Simulation summary

(001) monoclinic Ag2CO3 surface, slab thickness = 14.8 Å; SevenNet-0 (machine-learned potential); specific surface energy 0.3 J/m^2
Sn2PbSi (P21/m, monoclinic), Pb-site Sb (SbPb), on 1 of 8 sublattice sites; r2SCAN+SOC (remark: doubtful: it includes the strain energy of another functional's geometry); substitution energy E_sub 0.0 eV
WMo3Ge4Si4 (P4mm, tetragonal), neutral W-on-Mo antisite (WMo) (next to 5 Ge and 5 Si), 24 atoms per supercell, pure elements as reference; WC (remark: doubtful: it includes the strain energy of another functional's geometry); defect formation enthalpy ΔHf 0.5 eV
(001) RuCo4 surface (C2/m, monoclinic), slab thickness = 10.5 Å; r2SCAN; near-Fermi-level density of states (DOS, window half-width ≈ 0.2 eV) 0.906 states/eV per atom; electron spin polarization in an energy window around EF -33.54 %; maximum local spin moment 2.014 μB
CdZnSSe (P3m1, trigonal), Se-site P (PSe) (next to 1 Cd and 3 Zn), on 1 of 8 sublattice sites; MACE-MPA-0+D3(BJ) (machine-learned potential); substitution energy E_sub 1.3 eV
SnGe2SeTe2 (Cm), Ga substituting for Ge (site 1 of 2), 1 in 8; r2SCAN; lattice constant a 7.262 Å; lattice parameter b 4.182 Å; c-axis lattice parameter 10.94 Å; mean dopant–neighbour distance over the 6 closest atoms 3.027 Å; ΔV_atom/V_atom -2.413 %
ZrAsBr, Br-site O (OBr) in a sheet, on 1 of 12 sublattice sites; LDA; substitution energy E_sub -1.5 eV
(110) zinc-blende HgSe surface (F-43m, cubic), slab thickness = 6.5 Å; PBEsol+D3; VBM depth below vacuum 5.2 eV; vs observed: HgSe (F-43m): ionisation energy 5.8 eV (photoelectric threshold)
Mg2CdHg2S5 (I-4m2), (100) surface, 8.2 Å film; LDA (remark: doubtful: the cells may differ in a second way, such as a distortion that only some of them made, so their differences needn't come from the stated change); extent of the slab's atomic coordinates along the surface normal 7.440 Å
MnP-type CrP (Pnma), (001) surface, 5.9 Å film; MACE-MPA-0 (machine-learned potential); specific surface energy 1.9 J/m^2
In2Ga3AlSb6 (Cm, monoclinic); r2SCAN+D4 (remark: doubtful: the gap is so narrow that the bands may be inverted); effective mass of electrons 0.05 m₀
(11-20) ordered Sc0.5Al0.5N surface (P3m1, trigonal), slab thickness = 6.7 Å; PBE; VBM depth below vacuum 4.2 eV
Si2GeO6 (C2, monoclinic); PBEsol; lattice constant a 8.664 Å; lattice parameter b 4.932 Å; c-axis lattice parameter 5.511 Å
CuPt-ordered Ga2PAs (R3m), (11-20) surface, 9.7 Å film; HSE06@PBE; calculated Eg (direct) 1.867 eV; vs observed: GaP0.5As0.5 (alloy, F-43m): smallest direct gap 2.04 eV (polycrystal, 1e+17 carriers per cm³, 300 K, electroreflectance)
wurtzite ZnS, neutral missing Zn atom (VZn), 36-atom supercell at -1% (0001) epitaxial strain; revPBE+D3(BJ) (remark: doubtful); total spin magnetic moment of the cell 0.486 μB; maximum local spin moment 0.062 μB
KAlGeO4 (P31c, trigonal), Al-site Si (SiAl), 25% Si doping; PBEsol (remark: doubtful: the moment doesn't fit the electron count, so bands are partly filled on this k-mesh); total spin magnetic moment of the cell 0.875 μB; maximum local spin moment 0.231 μB
Zr3GeO8 (I-42m), V substituting for Zr (8-fold site), 1 in 6; PBE; total spin magnetic moment of the cell 1 μB; maximum local spin moment 1.024 μB
thortveitite-type Mg2As2O7, neutral interstitial O (O_i), 33-atom host supercell; LDA; total spin magnetic moment of the cell 2 μB; maximum local spin moment 1.274 μB
orthorhombic MgSiN2 (Pna21); PBE+D3(BJ); calculated bandgap 4.0 eV; vs observed: band gap 5.6 eV (wurtzite-type superstructure, orthorhombic, powder, X-ray absorption and emission spectroscopy)
(001) rock-salt TaC surface (Fm-3m, cubic), slab thickness = 6.7 Å; PBEsol; work function φ 3.9 eV; vs observed: work function 4.3 eV ((001) face, experiment quoted from Aizawa)
Sn3Se2Te (P-3m1), (11-20) surface, 4.4 Å film; revTPSS; VBM depth below vacuum 4.7 eV
(100) TiTaGe2Si2 surface (C2, monoclinic), slab thickness = 4.2 Å; PBE; work function φ 4.4 eV
(010) Ga2AlP2As surface (Cm, monoclinic), slab thickness = 3.9 Å; revPBE+D3(BJ); electron affinity 3.4 eV
(11-20) AlVC2 surface (R3m, rhombohedral), slab thickness = 9.8 Å; PBEsol; specific surface energy 2.2 J/m^2